DFT results

Calculations on GeZrO4 (space group Cmmm) (-1% strain applied along the [010] axis) with PET-MAD-S 1.6 (machine-learned potential) yield a volume of 11 Å³/atom. Experiment gives unstrained GeZrO4 (I41/a) a volume of 10.41 Å³/atom (diffraction).

Calculations on SiO2 (space group C2/c) (-1.6% biaxial strain in the (010) plane) with non-SCC DFTB (tight binding) yield a volume of 13 Å³/atom. Measurements on unstrained SiO2 (C2/c) find a volume of 17.22 Å³/atom (diffraction).